DFT results

Measurements on unstrained SiC (P3m1) find a volume of 10.35 Å³/atom (diffraction). With MEAM (force field), we obtain for 15R-SiC (biaxially strained by -1% in the (0001) plane) a cell volume per atom of 10.2 Å3/atom.
Calculations on monoclinic AlNbO4 in C2/m (-3% biaxial strain in the (001) plane) with GGA-PBE yield a cell volume per atom of 11.6 Å3/atom.